Within r²SCAN+rVV10, the (116) surface of Pd3Pb3Bi4 in I4/m is found to have a WF of 4.17 eV.

The (100) surface of ZrRhSb in Pnma was studied in r2SCAN, where its WF equals 3.08 eV.

Within LDA, the tetragonal ZnRu(001) surface in P4/nmm is found to have a WF of 3.58 eV.

the trigonal Cd₂Hf₂Sc₅B₁₂(0001) surface in P3̄m1 was studied in r2SCAN, where its WF equals 4.27 eV.

Within r2SCAN, the monoclinic Ga₄Mn₃(112̄) surface in C2/m is found to have a WF of 4.36 eV.

the rhombohedral Ir₃Co₂(0001) surface in R3̄m was studied in r2SCAN, where its WF equals 5.36 eV.

Within r2SCAN, the tetragonal Ni₄HfAs₂(210) surface in P4₂/mnm (no spin) is found to have a WF of 4.35 eV.

Within r2SCAN, the tetragonal Na(201) surface in P4₂/mnm is found to have a WF of 2.67 eV. As measured, Na (Im-3m) has a work function of 2.75 eV.

Within r2SCAN, the tetragonal Ni₅Ti₄Sb₅(210) surface in I4̄ (no spin) is found to have a WF of 4.27 eV.

Within r2SCAN, the hexagonal Sc₃CO₂(0001) surface in P6₃/mmc is found to have a WF of 3.94 eV.

The (11-20) surface of Ni2CuGe3 in P63/mcm was studied in r2SCAN, where its WF equals 4.63 eV.

Within r2SCAN, the tetragonal AcRaS₂(101) surface in I4₁/amd is found to have a WF of 1.80 eV.

the monoclinic GaNi₂Si(111̄) surface in P2₁/m (no spin) was studied in PBEsol, where its WF equals 4.59 eV.

the tetragonal Sn₂OsCoNb₂(110) surface in I4̄2d (no spin) was studied in PBEsol, where its WF equals 4.37 eV.

the trigonal AlPdTe₂(011̄6) surface in P3̄m1 was studied in r²SCAN+rVV10, where its WF equals 4.66 eV.

The (12-32) surface of Nb7C6 in R-3 was studied in PBEsol, where its WF equals 3.78 eV.

Within r2SCAN, the orthorhombic AlSc₂Te(010) surface in Cmcm is found to have a WF of 3.84 eV.

the orthorhombic Al₂FeY(010) surface in Cmcm was studied in r2SCAN, where its WF equals 2.82 eV.

Within r2SCAN, the rhombohedral Pd₂Ti₃C₂(0001) surface in R3̄m is found to have a WF of 4.08 eV.

Within r²SCAN+rVV10, the tetragonal ordered Sn₀.₂Ge₀.₈(211) surface in I4₁/a is found to have a WF of 4.52 eV.

Within r2SCAN, the (021) surface of Ba2YCu4O8 in Cmmm is found to have a WF of 3.96 eV.

the orthorhombic Zr₆ON₂(010) surface in Pnnm was studied in r2SCAN, where its WF equals 3.30 eV.

the tetragonal BiHf(001) surface in P4/nmm was studied in r2SCAN, where its WF equals 4.13 eV.

Within r2SCAN, the (105) surface of Zr2AgH3 in P4/nmm is found to have a WF of 3.92 eV.

the MnP-type PdSi(011) surface in Pnma was studied in r²SCAN+rVV10, where its WF equals 4.86 eV.

The (310) surface of C16 Zr2Ni in I4/mcm (no spin) was studied in r2SCAN, where its WF equals 3.60 eV.

Within r2SCAN, the tetragonal Os₅Ta₂GeB₂(110) surface in P4/mbm is found to have a WF of 4.64 eV.

Within r2SCAN, the (101) surface of CaAu2Ge2 in I4/mmm is found to have a WF of 3.53 eV.

The (001) surface of Ba2Sc8Ir5Al3 in I4/mmm was studied in PBEsol, where its WF equals 2.20 eV.

the trigonal Ga₂PtK(0001) surface in P3̄m1 was studied in r²SCAN+rVV10, where its WF equals 2.62 eV.

the tetragonal Co₂YSi₂(103) surface in I4/mmm (no spin) was studied in r2SCAN, where its WF equals 4.12 eV.

the rhombohedral AlTc₂Mo₂Ti₂(101̄4) surface in R3̄m was studied in r2SCAN, where its WF equals 4.00 eV.